According to SevenNet-0 (machine-learned potential), Pd6Si2Ge (P3, no. 143) (remark: doubtful: it relaxed to a cell whose proportions differ from the given one's by over 8%) has a transverse wave speed c_T in a polycrystalline solid of 1.550 km s⁻¹ and an elastic-constant Debye temperature T_D of 212.9 K.
According to DFT (PBE), cubic PbTiO3 (Pm-3m, no. 221) (optimized from Pm-3m input geometry) has a transverse wave speed c_T in a polycrystalline solid of 3.362 km s⁻¹ and an elastic-constant Debye temperature T_D of 480.3 K. Measurements on PbTiO3 (P4mm) find a Debye temperature of 337 K (polycrystal, calorimetric, specific heat).
According to MACE-MPA-0 (machine-learned potential), C (R-3, no. 148) has a transverse wave speed c_T in a polycrystalline solid of 11.19 km s⁻¹ and an elastic-constant Debye temperature T_D of 2063 K. As measured, C (cubic, Fd-3m) has a transverse speed of sound of 12.304 km/s (0 K). As measured, C (diamond, Fd-3m) has a Debye temperature of 2230 K (low-temperature value).
At the DFT (PBEsol) level, indium gallium aluminum antimonide (InGaAlSb3) (Cm, no. 8) shows a transverse wave speed c_T in a polycrystalline solid of 2.259 km s⁻¹ and an elastic-constant Debye temperature T_D of 239.2 K.
According to DFT (PBEsol), SnSi4Ge5 (I-4, no. 82) has a transverse wave speed c_T in a polycrystalline solid of 3.408 km s⁻¹ and an elastic-constant Debye temperature T_D of 397.1 K.
At the DFT (PBE) level, AgCuAl2 (P2/m) shows a transverse wave speed c_T in a polycrystalline solid of 2.187 km s⁻¹ and an elastic-constant Debye temperature T_D of 294.8 K.
According to rigid-ion Morse (force field), BaSrZrTiO6 (P42/mmc, no. 131) has a transverse wave speed c_T in a polycrystalline solid of 3.958 km s⁻¹ and an elastic-constant Debye temperature T_D of 552.2 K.
At the DFT (PBE) level, yttrium niobium oxide (YNbO4) (Cmmm, no. 65) shows a transverse wave speed c_T in a polycrystalline solid of 3.880 km s⁻¹ and an elastic-constant Debye temperature T_D of 542.5 K.
According to PBE+D3(BJ), Ga4Te2SeS (Cm) has a transverse wave speed c_T in a polycrystalline solid of 1.853 km s⁻¹ and an elastic-constant Debye temperature T_D of 205.7 K.
At the r2SCAN meta-GGA level, In3Ga2AlSb6 (C222) shows a transverse wave speed c_T in a polycrystalline solid of 2.252 km s⁻¹ and an elastic-constant Debye temperature T_D of 234.8 K.
At the DFT (PBE) level, Al5GaN6 (P31m) shows a transverse wave speed c_T in a polycrystalline solid of 5.641 km s⁻¹ and an elastic-constant Debye temperature T_D of 842.1 K.
According to DFT-LDA, Al3P2As (P3m1) has a transverse wave speed c_T in a polycrystalline solid of 4.023 km s⁻¹ and an elastic-constant Debye temperature T_D of 484.7 K.
According to PET-OMat-S (machine-learned potential), titanium tungsten tantalum carbide (TiWTaC3) (C2/m, no. 12) has a transverse wave speed c_T in a polycrystalline solid of 3.898 km s⁻¹ and an elastic-constant Debye temperature T_D of 586.3 K.
According to DFT (PBEsol), rutile-type MnF2 has a transverse wave speed c_T in a polycrystalline solid of 2.616 km s⁻¹ and an elastic-constant Debye temperature T_D of 374.7 K. Measurements on MnF2 (P42/mnm) find a transverse speed of sound of 2.764 km/s (rutile, 293 K, Hill average of single-crystal constants, pulse ultrasonic) and a Debye temperature of 367 K (rutile, from elastic constants).
According to r2SCAN meta-GGA, SiSn (R-3m) has a transverse wave speed c_T in a polycrystalline solid of 2.503 km s⁻¹ and an elastic-constant Debye temperature T_D of 276.6 K.
At the DFT (PBEsol) level, CaPbO2 (Pmma) shows a transverse wave speed c_T in a polycrystalline solid of 1.649 km s⁻¹ and an elastic-constant Debye temperature T_D of 219.9 K.